DFT results

Compound	Space group	Case	Theory	Result	lab value
O6 Pb1 Sn1 Ti2	Amm2	-0.5% uniaxial strain along [100]	DFT (r2SCAN)	volume per atom 13.4 Å³/atom	-
Mg2 O3 V1	Immm	+1% uniaxial strain along [010]	hybrid DFT (HSE06)	lattice parameter a 2.960 angstrom; lattice constant b 4.296 angstrom; unit-cell parameter c 9.028 angstrom; crystallographic density D_x 4.269 g/cm^3; mean nearest-neighbour distance 2.090 angstrom; d_min(O–first shell) 2.070 angstrom	-
Pt3 Ta1	Pmmn	on the lattice of TaAu3	OFR2	density of states within about 0.4 eV of the Fermi energy 0.614 states/eV per atom	-
Cl6 Cr1 Mg1 Rb1	P312	on the lattice of RbMgCrBr6	DFT (LDA)	net magnetization 0.33 μ_B/atom	-
In1 N1	-	-	DFT (r2SCAN)	lattice parameter a 3.548 angstrom; unit-cell parameter c 5.722 angstrom; crystallographic density D_x 6.861 g/cm^3; mean nearest-neighbour distance 2.161 angstrom; d_min(N–first shell) 2.161 angstrom; largest N–ligand distance in the first coordination shell 2.171 angstrom	a = 3.533, c = 5.693 Å (hexagonal), density 6.81 g/cm³ (298 K)
Ni2 Sn2 Sr1	I4/mmm	-	DFT (LDA)	calculated E_g 0.00 eV	-
Ag3 C1	P6_322	-	PET-OMat-S (machine-learned potential)	compression modulus 89 GPa	-
C5 Fe1 O5	C2/c	at 1 GPa	PET-MAD-S 1.6+D3(BJ) (machine-learned potential)	volume per atom 13.9 Å³/atom	C5 Fe1 O5 (C2/c) at ambient pressure: volume 16.01 Å³/atom (diffraction)